weberite-type Y$_3$TaO$_7$ (C222$_1$, orthorhombic)
functional: r2SCAN
atomic volume: 13.3 Å³/atom
observed: volume = 13.17 Å³/atom (diffraction)